rubidium palladium vanadium sulfide (RbPdVS₄) (I4/mcm, No. 140) / r2SCAN+rVV10 shifted to the HSE06 gap / calculated excess of the optical onset over the energy gap 0.52 eV / direct absorption onset at α = 10 μm⁻¹ 2.81 eV / α_direct at λ = 589 nm 0.00 per μm / ideal solar conversion efficiency of a 0.5 micron thick PV cell without phonon-assisted absorption 8.4 %
Rb₂HgGeBr₆ (R3̄, No. 148) / r2SCAN + SOC / hole-band spin splitting 0.00 meV / linear spin-splitting coefficient for holes 0.00 eV Å / CB spin splitting 0.00 meV / spin-splitting coefficient α_CB 0.00 eV Å
Ba3Ni2Sn7 (Cmmm), 119Sn Mössbauer spectrum / r2SCAN / ⟨δ⟩ relative to CaSnO₃ or SnO₂ 2.26 mm/s
TaVMn₂Fe₂Ge₂ (P4̄m2, No. 115) / r2SCAN / resistivity–mean free path product along the worst axis 23.7 ×10⁻¹⁶ Ω m² / current spin polarization -17 %
Mn-Co compound MnCo (Pm3̄m, No. 221) / r2SCAN / average Bader volume of Mn 10.5 Å^3 / average Bader volume of Co 12.4 Å^3
potassium yttrium bismuth sulfide (K₃YBi₂S₆) (C2/m, No. 12) / r2SCAN+rVV10 / electron effective mass m* 0.63 m_0
In2Se3 (I41md) / r2SCAN+rVV10 / rigidity modulus 9.9 GPa / modulus of elasticity 25.4 GPa / Poisson's ratio ν 0.28 / ρ_calc 4.67 g cm⁻³ / bulk modulus 18.6 GPa / elastic anisotropy (universal index) 2.4 [measured: In2Se3 (beta' (monoclinic, layered), C2/m): bulk modulus = 41.7 GPa (powder, synchrotron XRD in diamond anvil cell); In2Se3 (hexagonal): density = 5.8 g/cm³ (298 K)]
calcium ruthenium iridium arsenide (CaRuIrAs₂) (I4̄m2, No. 119) / r2SCAN / reflectance at 450 nm 45 % / reflectance at 550 nm 45 % / reflectance at 633 nm 48 % / reflectance at 650 nm 49 %
C₁₂H₂₁ClN₂O (P1̄, No. 2) / r2SCAN+rVV10 / m_h at 15° to the (001) plane normal 21 m_0 / hole effective mass at 3° from [11̄0] 28 m_0
CuTi₃Sn₂(PO₄)₆ (P1, No. 1) / r2SCAN+U / E_hull 39 meV/atom / ρ_calc 3.60 g cm⁻³ / energy of formation including the spin-orbit interaction -2.522 eV/atom
rubidium copper magnesium bromide (Rb₃CuMg₂Br₉) (C2/m, No. 12) / r2SCAN+rVV10 shifted to the HSE06 gap / b-axis refractive index at 589 nm 1.67 / 589 nm refractive index along an indicatrix axis inclined at 21° to a 2.20 / n(589 nm) at 24° from c 2.46
Ag₂H₂P₂O₇ (Fddd, No. 70) / r2SCAN + SOC / SOC-corrected r2SCAN band gap 2.55 eV
Mn-Pt-Ga compound Mn₄Pt₁₅Ga (P4/mmm, No. 123) / r2SCAN / Mn 3d electron count per atom (filled states) 5.5 / Mn 3d-band center vs. E_F (occupied states) -2.85 eV / Pt 5d electron count per atom (filled states) 9.0 / Pt 5d-band center vs. E_F (occupied states) -3.47 eV / Ga 4s electron count per atom (filled states) 1.3 / Ga 4s-band center vs. E_F (occupied states) -7.05 eV
BaB₂Se₄ (I4/m, No. 87) / r2SCAN / elastic constant C16 -13.3 GPa
Ni-Pd-Cu compound NiPd₄Cu (P4/mmm, No. 123) / r2SCAN / reflectance at 450 nm 61 % / reflectance at 550 nm 68 % / reflectance at 633 nm 71 % / reflectance at 650 nm 72 %
Tl3MnBr6 (P-1) / r2SCAN+U+rVV10 / mean Bader effective charge Q_B of Tl 0.77 e / mean Bader effective charge Q_B of Mn 1.35 e / mean Bader effective charge Q_B of Br -0.61 e
aluminum titanium sulfide (AlTi₄S₈) (F4̄3m, No. 216) / r2SCAN / shortest Al–S bond length 2.27 Å / shortest Ti–S bond length 2.37 Å
yttrium rhodium gallium germanide (YRh₂GaGe) (I4mm, No. 107) / r2SCAN / imaginary part of the interband dielectric function at 0.5 eV 26 / imaginary part of the interband dielectric function at 0.75 eV 30 / imaginary part of the interband dielectric function at 1 eV 27 / imaginary part of the interband dielectric function at 1.25 eV 23 / imaginary part of the interband dielectric function at 1.5 eV 20 / imaginary part of the interband dielectric function at 2 eV 17
Ti4CuGa (Cmmm) / r2SCAN / volume 15.8 Å³ per atom
sodium cobalt oxide (Na₂CoO₃) (C2/m, No. 12) / r2SCAN+U shifted to the HSE06 gap / n(589 nm) at 9° from c 2.26 / n(589 nm) nearly ⊥ bc 2.60 / b-axis refractive index at 589 nm 2.69
KNiGa₂(PO₄)₃·2H₂O (C2/c, No. 15) / HSE06 / calculated band gap 5.97 eV
Ca-Pt-Au compound Ca₆PtAu₅ (Cmmm, No. 65) / r2SCAN / reflection dip wavelength λ_dip 630 nm / R_min at the reflectivity dip 46 %
Sr2Ag3RuO6 (C2/m) / HSE06 / calculated minimum vertical gap between the valence and conduction bands 1.96 eV
Ta-Nb-Al compound TaNb₁₄Al (P4/mmm, No. 123) / r2SCAN / imaginary part of the interband dielectric function at 3 eV 18 / imaginary part of the interband dielectric function at 5 eV 18
potassium neodymium uranium sulfide (K₂Nd₂US₆) (C2/m, No. 12) / r2SCAN+rVV10 shifted to the HSE06 gap (remark: 4f levels left out) / calculated excess of the optical onset over the energy gap 0.52 eV / direct absorption onset at α = 10 μm⁻¹ 4.47 eV / α_direct at λ = 589 nm 0.00 per μm / ideal solar conversion efficiency of a 0.5 micron thick PV cell without phonon-assisted absorption 3.6 %
Ag-Zn-Al compound AgZn₄Al₇ (P3̄m1, No. 164) / r2SCAN / E_f 0.02 eV/atom
Pd4SiP (Pnma) / r2SCAN / unscreened Drude ħω_p 3.30 eV / minimum Drude plasma frequency over polarization directions 2.94 eV / lowest-energy plasmon 18.17 eV / solar absorptance of an opaque sample 44 % / T_vis of a 10 nm film 24 % / width of the hyperbolic region 0.00 eV
La-Rh-Zn-In compound LaRhZnIn₃ (Pmma, No. 51) / r2SCAN / real part of the dielectric function at 633 nm -0.68 / imaginary part of the dielectric function at 633 nm 29
Ba6MgAg5 (Cmmm) / r2SCAN / intraband plasma frequency 3.38 eV / r.m.s. Fermi speed 3.85 ×10⁵ m/s / product of resistivity and mean free path 18.0 ×10⁻¹⁶ Ω m² / ω_p,min 3.15 eV / largest principal plasma frequency 3.70 eV / ρλ along the most favorable axis 15.7 ×10⁻¹⁶ Ω m²
cesium thallium lead iodide (Cs₃Tl₃PbI₈) (R3̄m, No. 166) / r2SCAN+rVV10 / mean Bader effective charge Q_B of Cs 0.81 e / mean Bader effective charge Q_B of Tl 0.61 e / mean Bader effective charge Q_B of Pb 1.03 e / mean Bader effective charge Q_B of I -0.66 e
ZnV₃O(PO₄)₃ (P2₁/m, No. 11) / r2SCAN+U / E_f -2.43 eV/atom
C₁₁H₂₀AuClN₄O (P1̄, No. 2) / r2SCAN+rVV10 / electron effective mass along a 0.55 m_0 / electron mass 8° off the [011] direction 7.2 m_0